DFT results

When α-NbO2 (I41/a) is calculated with revTPSS, the elastic constant C33 is 377 GPa, the elastic constant C44 is 82.4 GPa and the elastic constant C66 is 48.3 GPa. Measurements on it find a C33 of 388 GPa (295 K, ultrasonic velocities), a C44 of 94 GPa (low-temperature phase (distorted rutile), single crystal, low temperature) and a C66 of 57 GPa (295 K, ultrasonic velocities).

When YBCO-124 (Ba2YCu4O8) is calculated with r2SCANh, the elastic constant C33 is 208 GPa, the elastic constant C44 is 12.7 GPa and the elastic constant C66 is 61.1 GPa.

We ran HSE06+D3 on Pb5Ge3O11 (P3) and found that its elastic constant C33 is 94.8 GPa, its elastic constant C44 is 22.2 GPa and its elastic constant C66 is 22.7 GPa. As measured, it has a C33 of 93 GPa (298 K, ultrasonic pulse superposition), a C44 of 22.4 GPa (298 K, ultrasonic pulse superposition) and a C66 of 21.1 GPa (298 K, ultrasonic).

We ran MS2 on CdI2-type cobalt(II) bromide and found that its elastic constant C33 is 6.6 GPa, its elastic constant C44 is 1.7 GPa and its elastic constant C66 is 21.1 GPa.